DFT results

Calculations on Zn5Se2Te3 [C2/m] with r²SCAN yield a mean density of states in a window of roughly ±0.2 eV centred on E_F of 0.299 states/eV per atom.
With HSE06@PBE, we obtain for trigonal Se [P3_221, trigonal] a calculated bandgap of 1.00 eV. Experiment gives it a band gap of 1.8 eV (0 K).
Calculations on the barium titanium tin oxide Ba3Ti2SnO9 [Pmm2, orthorhombic] with GGA-PBE (remark: doubtful) yield a hole effective mass (harmonic mean over directions) of 1.206 m_e.
With GGA-PBEsol, we obtain for ordered Si0.5Ge0.5 [I-4m2, tetragonal] (-0.8% biaxial strain in the (001) plane) a hole effective mass (harmonic mean over directions) of 0.146 m_e, an E_strained − E_unstrained of 1.375 meV per atom and a mean biaxial stress (tension positive) of -1.242 GPa.
Calculations on Sb [Pm-3m, cubic] (at 0.5 GPa) with PW91 yield a D(E_F) of 0.487 states/eV per atom and an average band velocity magnitude at E_F of 15.96 10⁵ m/s.
With GGA-PBE, we obtain for Ti3WGe3Si5 [P2, monoclinic] a ΔE_f of -0.39 eV per atom.
With r²SCAN, we obtain for the lead iron oxide Pb4Fe6O13 [Fmm2, orthorhombic] a magnetization M of 0.00 μB per atom.
With GGA-PBE, we obtain for the lutetium scandium fluoride LuSc2F9 [Cmmm, orthorhombic] (remark: doubtful) an average electron effective mass of 2.59 m_e.
Calculations on NaTaSO2 [P4/mmm, tetragonal] (-1% biaxial strain in the (110) plane) with MACE-MPA-0+D3(BJ) (machine-learned potential) yield an E_strained − E_unstrained of 2.459 meV per atom and a mean biaxial stress (tension positive) of -2.592 GPa.
Calculations on cubic BaTiO3 [Pm-3m] (+1.6% biaxial strain in the (001) plane) with GW (G₀W₀@PBEsol) yield a calculated minimum direct band gap of 3.170 eV. As measured, unstrained BaTiO3 (Pm-3m) has a band gap of 3.41 eV (thermal gap from high-temperature equilibrium conductivity (above 600 C), conductivity minimum vs PO2).
With MEAM (force field), we obtain for MnFeCo intermetallic [I4mm, tetragonal] (-1% uniaxial strain along [100]) an atomic volume of 11.6 Å³ per atom.
With r²SCAN, we obtain for CoAl intermetallic [Pmm2, orthorhombic] (started as Pmm2) a magnetization M of 0.59 μB per atom.
With GGA-PBE, we obtain for the lanthanum aluminum iodide La2Al2I [P6_3/mmc, hexagonal] an atomic volume of 29.7 Å³ per atom. Measurements on La2Al2I (P63/mmc) find a volume of 29.14 Å³/atom (diffraction).
Calculations on the yttrium scandium indium nitride YSc2InN4 [I-4m2, tetragonal] with GGA-PBEsol yield a θ_D^el of 659.8 K.
Calculations on ordered Sn0.5Si0.5O2 [C2, monoclinic] (+2.4% biaxial strain in the (010) plane, other dimensions held) with GGA-PBE yield a hole effective mass (harmonic mean over directions) of 1.839 m_e, an E_strained − E_unstrained of 4.182 meV per atom and a mean biaxial stress (tension positive) of 1.830 GPa.
With DFT-LDA, we obtain for NiIn3 intermetallic [P6_3/mmc, hexagonal] a ΔE_f of 0.10 eV per atom.